First-principles data

Within our DFT code (PBE), Pt3Rh/Ir(111), 250 °C, 10000 Pa is found to have an E<sub>exch</sub> with layer 2 (minimum) of 0.03 eV, a forward activation energy of the OH + H step of 0.26 eV and a decimal logarithm of the time required for cleaning, in s of -4.04.

Within VASP (PBEsol, Makov-Payne), threefold vacancy beside Sn and La in HfO2 at Δμ(O) = −1 eV is found to have a first-electron trap depth of 1.61 eV, a first-electron lattice relaxation energy E<sub>rel</sub> of 1.33 eV, a correlation energy (U) of -0.411 eV and a binding energy of 1.90 eV.

Al<sub>3</sub>TlP<sub>2</sub>S<sub>2</sub> (space group I-4m2, tetragonal) was studied in rev-vdW-DF2, where its ρ<sub>calc</sub> equals 3.87 g cm⁻³ and its formation energy ΔE<sub>cp</sub> relative to the most competing phases equals 41 meV/atom.

AlCu<sub>4</sub>La (space group Cmmm, orthorhombic) was studied in BEEF-vdW, where its magnetic moment equals 0.00 μB per atom.

BiPd<sub>2</sub>Y (space group Fm-3m, cubic) (compare: mixture) was studied in LDA, where its LDA-calculated energy gap equals 0.00 eV.

Na<sub>3</sub>BS<sub>3</sub> (space group C2/c, monoclinic) was studied in r2SCAN+rVV10, where its E<sub>f</sub> equals -1.13 eV per atom.

LiIO<sub>3</sub> (space group P6<sub>3</sub>, hexagonal) was studied in r2SCAN+rVV10, where its V/N equals 12.9 Å³ per atom. Experiment gives it a volume of 13.44 Å³/atom (diffraction).

MgNi6Sb (space group Fm-3m) was studied in r2SCAN, where its highest magnetic moment on any atom equals 0.25 Bohr magnetons, its saturation magnetisation μ_0M_s equals 0.15 T, its absolute value of the spin polarization at E<sub>F</sub> equals 49 % and its magnetic energy difference ΔE = E<sub>other</sub> − E<sub>FM</sub> (lowest-energy other order) equals 11 meV per magnetic atom.